Computed values

A sheet of ZrTiSnSe6 (-1.2% biaxial strain in its plane) was studied in PBE, where its computed band-gap energy equals 0.22 eV.
4H hexagonal Ag (-1.2% (0001) biaxial strain) was studied in PBEsol, where its lattice parameter a equals 2.837 Å, its length of lattice vector c equals 9.430 Å, its calculated density equals 10.90 g/cm³, its average nearest-neighbour interatomic distance equals 2.837 Å, its minimum first-shell distance around Ag equals 2.837 Å and its maximum distance from Ag to its first-shell neighbors equals 2.871 Å. When unstrained Ag (Fm-3m) is measured, the density is 10524 kg/m³ (293 K, purest). When unstrained Ag (P63/mmc) is measured, a = 2.886, c = 10 Å (diffraction).
Within LDA, cubic SnTiO₃ is found to have a computed minimum direct band gap of 0.938 eV.
Within PBE+U, CsFeAs₃O₉ [P-6c2] is found to have a maximum spin magnetic moment on a single atom of 4.200 μ_B.
Au₃CuSn₄ [P2/m] (-2% [001] uniaxial strain) was studied in r2SCAN, where its volume equals 21.8 Å3/atom.
TaWCo4 [F-43m] was studied in PBEsol, where its DOS near E_F (about ±0.2 eV) equals 1.631 states/eV per atom, its spin polarisation in the vicinity of the Fermi level equals -17.39 % and its maximum spin magnetic moment on a single atom equals 0.329 μ_B.
InGaAlAs₃ [P3m1] was studied in GW (G₀W₀@PBE), where its computed band-gap energy equals 0.63 eV.
Within LAK, Pb₂Ge₃C₅ [C2] (at the lattice parameters of Pb₂Si₃C₅) is found to have a hole conductivity effective mass (directional harmonic mean) of 0.332 m₀.
Within PBEsol, TaNbAsP [Pmm2] (-0.8% uniaxial strain along [010]) is found to have a volume of 16.3 Å3/atom.
Within PBEsol, Hf₂ZrCN₂ [I4/mmm] is found to have an enthalpy of formation of -1.68 eV per atom.
Ru6Ge2Si [P-6] was studied in PET-OMat-S (machine-learned potential), where its C44 equals 106.9 GPa.
Within PBE+U, Mn₂PbO₄ [Ama2] is found to have a maximum spin magnetic moment on a single atom of 3.940 μ_B.
GeBi₂Sb₂Te₇ [P3m1] was studied in rVV10, where its lattice parameter a equals 4.418 Å, its length of lattice vector c equals 24.09 Å, its calculated density equals 6.635 g/cm³ and its average nearest-neighbour interatomic distance equals 3.095 Å.
Within rigid-ion Morse (force field), cubic perovskite BaGeO₃ (under an applied pressure of 2 GPa) is found to have a volume of 11.9 Å3/atom.
CoFe [Cmmm] (uniaxially strained by +4.5% along [100], zero transverse strain) was studied in WC, where its DOS near E_F (about ±0.2 eV) equals 0.897 states/eV per atom, its average band velocity magnitude at E_F equals 3.652 10⁵ m/s, its spin polarisation in the vicinity of the Fermi level equals -63.40 % and its maximum spin magnetic moment on a single atom equals 2.644 μ_B. Measurements on unstrained CoFe (ordered CsCl type, Pm-3m) find an ordered moment of 3.05 μB (for Fe, approximate).
Within PBEsol, Sn₄PbGe₃ [Pm] is found to have a volume of 30.8 Å3/atom.
Within PBE+D3(BJ), ordered GaTe₀.₂₅Se₀.₇₅ [P2/m] (+3% (001) biaxial strain) is found to have a strain energy of 13.30 meV/atom and an average in-plane stress (tensile positive) of 2.657 GPa.
CoNiGeSi [Pmm2] was studied in PBE (remark: doubtful: it relaxed to a cell whose proportions differ from the given one's by over 8%), where its volume equals 12.4 Å3/atom.
Within LDA, ordered Hf₀.₇₅Zr₀.₂₅O₂ [Pmm2] (+0.5% [001] uniaxial strain) is found to have a strain energy of 0.280 meV/atom and a uniaxial stress σ (positive in tension) of 1.779 GPa.
Within PBE+D3(BJ), demicheleite-(I) (BiSI) (+3% [010] uniaxial strain) is found to have a strain energy of 3.359 meV/atom and a uniaxial stress σ (positive in tension) of 1.175 GPa.
Within PBEsol, SnZrO₃ [R3m] (-0.5% (0001) biaxial strain) is found to have a lattice parameter a of 5.855 Å, a length of lattice vector c of 7.276 Å, a calculated density of 5.948 g/cm³, an average nearest-neighbour interatomic distance of 2.061 Å, a minimum first-shell distance around O of 2.019 Å and a maximum distance from O to its first-shell neighbors of 2.228 Å.
Within r2SCAN, Ba₃Ti₂SnO₉ [Cmmm] (shear strain of +3.38% between the [010] and [100] directions) is found to have a strain energy of 4.744 meV/atom and a shear stress component of 3.382 GPa.
In₂AlP₃ [P3m1] was studied in HSE06@PBE, where its computed minimum direct band gap equals 1.948 eV.
TiVW₂N₂ [C222₁] (-3% (001) biaxial strain) was studied in WC, where its computed band-gap energy equals 0.00 eV.